crystal & symmetry & system & theory & remark & result & experiment \\
\hline
Cu$_{2}$TeSe(11$\bar{2}$0) surface & P$\bar{6}$m2 & d$_{slab}$ = 4.1 Å & DFT (PBE) & - & surface energy per unit area 0.13 J/m² & - \\
ZrNbN$_{2}$ & P$\bar{6}$m2 & - & DFT (PBEsol) & - & length of lattice vector a 3.044 Å; c 5.509 Å; volumetric mass density 7.968 g/cm³; ⟨d$_{NN}$⟩ 2.215 Å; average distance from Zr to its 6 nearest neighbors 2.270 Å & - \\
Cd$_{2}$P$_{3}$I & C2/c & - & r2SCAN meta-GGA & - & length of lattice vector a 8.321 Å; b-axis length 9.357 Å; c 7.568 Å; volumetric mass density 5.082 g/cm³; ⟨d$_{NN}$⟩ 2.470 Å; β (conventional cell) 99.51 degrees & a = 8.243, b = 9.334, c = 7.516 Å (on the paper's own axes) \\
fcc Al & - & - & WC & - & electronic density of states near the Fermi level (within about 0.2 eV) 0.407 states/eV per atom; average Fermi velocity 14.46 10⁵ m/s & - \\
W4S5Se3 & Pm & V substituting for W (site 3 of 4), 25% V & r²SCAN+D3(BJ) & - & length of lattice vector a 5.580 Å; b-axis length 3.218 Å; c 12.53 Å; average of the 6 shortest interatomic distances from the doping site 2.400 Å; change in cell volume per atom -1.234 % & - \\
CdI2-type FeI$_{2}$ & - & neutral vacant iodine site (Vac$_{I}$), 24-site supercell, μ_I at the I-rich limit & r²SCAN+rVV10 & doubtful: it includes the strain energy of another functional's geometry & formation energy E$_{f}$ 1.58 eV & - \\
ZnSiN$_{2}$ & R3m & - & optB88-vdW & - & hole effective mass (harmonic mean over directions) 0.635 m_e & - \\
TaNbC$_{2}$ & - & (10$\bar{1}$0)-cut slab, ≈8 Å thick, C → Si substitution at the outermost C sites & DFT (PBE) & - & electronic density of states near the Fermi level (within about 0.2 eV) 0.742 states/eV per atom & - \\
CdZnS$_{2}$(11$\bar{2}$0) surface & P3m1 & d$_{slab}$ = 3.9 Å & PBE0@PBE & - & computed energy band gap 4.50 eV & - \\
Li$_{3}$MnO$_{2}$F$_{2}$ & Cmmm & platinum atom occupying a manganese lattice site (Pt$_{Mn}$), sublattice concentration 1/4 & DFT (PBEsol) & - & length of lattice vector a 5.653 Å; b-axis length 9.082 Å; c 2.796 Å; average of the 4 shortest interatomic distances from the doping site 1.998 Å; change in cell volume per atom 3.792 % & - \\
BN & P$\bar{6}$m2 & 2D form, N = 4 layers & optB88-vdW & doubtful & electron affinity (EA) 1.65 eV & BN (cubic, F-43m): electron affinity -0.3 eV \\
KLuS$_{2}$ & C2/m & phosphorus atom occupying a sulfur lattice site (P$_{S}$), -1.5% (10$\bar{1}$0) epitaxial strain, dopant fraction 1/18 & DFT (PBEsol) & - & total spin moment m$_{s}$ of the cell 0.925 μB; largest on-site spin moment 0.329 μB & - \\